First-principles data

| compound | space group | system | functional | remark | result | measured |
|---|---|---|---|---|---|---|
| Ge7Si6Sn | No. 5 | - | vdW-DF-C09 | doubtful: it includes the strain energy of another functional's geometry | heat of formation 0.0 eV atom⁻¹ | - |
| HfVTe4 | P2/m | - | DFT (PBE) | - | calculated bandgap 0.0 eV | - |
| SnPb3Se2Te2 | C2/m | - | DFT (r2SCAN) | - | cell volume per atom 31 Å3/atom | - |
| 4H-SZn | No. 186 | - | PET-OMat-S (machine-learned potential) | without LO-TO splitting | highest phonon wavenumber at q = 0 (without LO–TO splitting) 328 cm^-1 | SZn (F-43m): highest zone-centre phonon = 277 cm⁻¹ (Raman scattering at room temperature) |
| ordered SnS1.5Se0.5 | - | freestanding sheet, +3% in-plane biaxial strain | PET-OMat-S (machine-learned potential) | - | strain energy 16.88 meV per atom; average in-plane stress (tensile positive) 2.082 N/m | - |
| paraelectric SbSI | Pnma | - | PET-MAD-S 1.6+D3(BJ) (machine-learned potential) | - | cell volume per atom 30 Å3/atom | volume = 29.49 Å³/atom (diffraction) |
| Fe3MnNi4 | No. 10 | - | LAK | - | magnetization M 1.8 μB per atom | - |
| MoN3W2 | No. 44 | +1.2% biaxial strain parallel to (001) | DFT (r2SCAN) | - | length of lattice vector a 2.894 angstrom; b-axis lattice constant 17.48 angstrom; c lattice constant 4.920 angstrom; mass density 13.49 g/cc; average nearest-neighbor distance 2.170 angstrom; shortest W–neighbor distance in the first coordination shell 2.149 angstrom | - |
| 6R-CaSi2 | No. 166 | - | vdW-DF | - | near-Fermi-level density of states (DOS, window half-width ≈ 0.2 eV) 0.144 states/eV per atom | - |
| FeGaO7Zn4 | No. 194 | - | PBE+U | - | heat of formation -1.8 eV atom⁻¹ | - |
| AsB2Sb | No. 115 | - | PET-OMat-S (machine-learned potential) | - | heat of formation 0.3 eV atom⁻¹ | - |
| Al7Ir3MoW | No. 149 | - | DFT (r2SCAN) | doubtful: it includes the strain energy of another functional's geometry | heat of formation -0.4 eV atom⁻¹ | - |
| NbO6Pb2Sc | No. 123 | - | GW (G0W0@PBE) | - | calculated direct band gap 2.625 eV | NbO6Pb2Sc (alloy, Pm-3m): band gap = 3.2 eV (optical absorption edge) |
| CoPd | No. 221 | - | DFT (LDA) | - | near-Fermi-level density of states (DOS, window half-width ≈ 0.2 eV) 1.629 states/eV per atom; average Fermi velocity 2.375 10⁵ m/s; spin polarisation near the Fermi level -83.24 %; max. atomic spin moment ms 1.835 μ_B | CoPd (alloy, Fm-3m): ordered moment = 2 μB (for Co, neutron diffuse scattering) |
| ordered Sn0.5Ge0.5Te | No. 166 | -1% uniaxial strain parallel to [11-20] | PET-OMat-S (machine-learned potential) | - | cell volume per atom 30 Å3/atom | - |
| MgCd3Sn2O6 | P3m1 | - | SevenNet-l3i5 (machine-learned potential) | without LO-TO splitting | highest phonon wavenumber at q = 0 (without LO–TO splitting) 443 cm^-1 | - |
| zinc-blende AlP | No. 216 | -0.5% biaxial strain parallel to (110) | GFN1-xTB (tight binding) | - | strain energy 0.470 meV per atom; average of the two in-plane principal stresses (tension taken as positive) -0.717 GPa | - |
| ordered In0.25Al0.75P | No. 6 | pressure: 1.5 GPa | GLLB-SC | - | calculated bandgap 2.6 eV | - |
| GeO4Zr | No. 65 | - | DFT (PBE) | without LO-TO splitting | highest phonon wavenumber at q = 0 (without LO–TO splitting) 756 cm^-1 | GeO4Zr (I41/a): highest zone-centre phonon = 802 cm⁻¹ (powder, Raman spectroscopy) |
| AgAuInPd | No. 166 | - | DFT (PBE) | - | near-Fermi-level density of states (DOS, window half-width ≈ 0.2 eV) 0.315 states/eV per atom | - |
| AgTa3 | No. 10 | keeping the Mo3Ag lattice | DFT (PBEsol) | - | near-Fermi-level density of states (DOS, window half-width ≈ 0.2 eV) 0.784 states/eV per atom; average Fermi velocity 3.811 10⁵ m/s | - |
| Co3Cu3W2 | No. 38 | - | DFT (PBEsol) | - | heat of formation 0.2 eV atom⁻¹ | - |
| ordered Hf0.5Ti0.5Si0.5Ge0.5 | No. 6 | - | DFT (PBEsol) | - | shortest Hf–neighbor distance in the first coordination shell 2.614 angstrom; distance from Hf to its farthest first-shell neighbor 2.864 angstrom | - |
| ordered Mg0.2Hg0.4Zn0.4S | No. 44 | - | DFT (r2SCAN) | - | mass density 5.280 g/cc; average nearest-neighbor distance 2.393 angstrom; length of lattice vector a 3.979 angstrom; b-axis lattice constant 20.12 angstrom; c lattice constant 5.629 angstrom; ⟨dNN⟩ (Mg site, 4-fold coordination) 2.429 angstrom | - |